First-principles data

Q: What does DFT (r2SCAN) give for titanium dioxide (Pbcn)?
A: The shear modulus is 105 GPa and the Young's modulus is 269 GPa.
In experiments on TiO2 (phase not stated), the Young's modulus is 289.4 GPa (single crystal). In experiments on TiO2 (rutile, P42/mnm), the shear modulus is 108.1 GPa (isotropic polycrystalline average).

Task: estimate the DFT (r2SCAN) result for RbTi$_2$O$_4$ (C2/m).
Answer: formation energy -2.99 eV per atom

Q: What does DFT (r2SCAN) give for FeVO4 (P-43m)?
A: The volume is 11.8 Å³ per atom.
In the lab, FeVO4 (Cmcm) shows a volume of 11.86 Å³/atom (diffraction).

Task: estimate the hybrid DFT (HSE06) result for Ba$_{25}$SnF$_{54}$ (P1).
Answer: calculated band gap 6.75 eV

Q: What does r2SCANh give for cesium chromate (Pnma)?
A: The volume is 21.2 Å³ per atom.
In experiments on it, the volume is 20.71 Å³/atom (diffraction).

Task: estimate the DFT (r2SCAN) result for TiSi5O12 (C2).
Answer: shear modulus 26 GPa and Young's modulus 57 GPa

Q: What does G0W0 with spin-orbit coupling give for MoTeSe (P6$_3$mc)?
A: The calculated band gap is 1.01 eV.

Q: What does hybrid DFT (HSE06) give for Ba2TaSbO6 (R3)?
A: The calculated least direct gap is 4.09 eV, the calculated band gap with spin-orbit coupling is 3.52 eV, the density is 6.80 g/cm³ and the energy above competing phases is 116 meV/atom.

Q: What does hybrid DFT (HSE06) give for lithium gallium selenide (P-4m2)?
A: The calculated band gap is 2.38 eV.
As measured, LiGaSe2 (Pna21) has a band gap of 3.57 eV.

Task: estimate the r2SCAN+rVV10 result for the (001) surface of CsKAl$_6$O$_4$N$_4$ (P-42$_1$m).
Answer: surface energy 0.11 J/m²

Task: estimate the r2SCAN+rVV10 result for the (010) surface of Na$_2$TaNbTe$_4$ (Pmmn).
Answer: surface energy 0.65 J/m²

Q: What does DFT (r2SCAN) give for MnScVO$_4$ (P4$_1$22) (remark: the magnetic order is undecided)?
A: The net magnetic moment is 0.43 μB per atom.

Q: What does DFT (r2SCAN) give for Be$_5$TiN$_4$ (P6$_3$/mmc)?
A: The formation energy is -1.16 eV per atom.

Q: What does DFT (r2SCAN) give for the (100) surface of LuCoO3 perovskite (Pnma) (no spin)?
A: The surface energy is 1.92 J/m².

Q: What does hybrid DFT (HSE06) give for Mg3(BO3)2 (Pnnm)?
A: The volume is 9.3 Å³ per atom.
In the lab, Mg3(BO3)2 (Pnnm) shows a volume of 9.29 Å³/atom (diffraction).

Q: What does the study of a defect (r2SCAN+rVV10, against HSE06's band edges) give for interstitial H in CuHgBeAlTe4 (I-4)?
A: The defect's formation energy in mid-gap, under the growth that favours it is 1.66 eV.